[r²SCAN+rVV10] Na₂H₂S₃O₁₀F₂ (P2/c): crystallographic density Dx = 2.37 g cm⁻³, energy above the convex hull of competing phases = 20 meV atom⁻¹, cohesive energy = 4.11 eV per atom
[r²SCAN+U] CrCuTl₂Br₆ (Fm3̄m): maximum magnetic moment on an individual atom = 3.13 μ_B, μ0M = 0.00 T, FM stabilisation energy against the most favourable competing order = -20 meV per magnetic atom
[GGA-PBE] FeRb₃S₃ (P6̄2m): crystallographic density Dx = 2.88 g cm⁻³, energy above the convex hull of competing phases = 77 meV atom⁻¹, cohesive energy = 3.20 eV per atom, N(EF) = 0.92 per eV per atom
[r²SCAN] Sn₄Mn₆YGe₂ (P6/mmm): crystallographic density Dx = 7.26 g cm⁻³, cohesive energy = 3.65 eV per atom, N(EF) = 0.67 per eV per atom
[r²SCAN+rVV10] Sc₂FeO₅H (P3̄m1): magnetic moment per atom = 0.00 μB/atom
[r²SCAN] C15 Al₂Ca: volume = 21.2 Å³ per atom [measured: volume = 21.49 Å³/atom (diffraction)]
[r²SCAN] PdTlF₃ (Fd3̄m): volume = 17.6 Å³ per atom
[HSE] Ba2IrH5 (P4/nmm): calculated direct band gap = 0.79 eV
[r²SCAN] Be₃FeV₂ (P6₃/mmc): crystallographic density Dx = 4.91 g cm⁻³, cohesive energy = 4.38 eV per atom, N(EF) = 0.39 per eV per atom
[r²SCAN] Pb₂O₃ (Pcc2): volume = 19.9 Å³ per atom [measured: Pb2O3 (P21/c): volume = 15.28 Å³/atom (diffraction)]
[HSEsol] YNaSiS₄ (Ama2): heat of formation = -1.50 eV per atom
[HSE] SnTb₂S₅ (Pbam) (remark: 4f levels left out): calculated direct band gap = 0.99 eV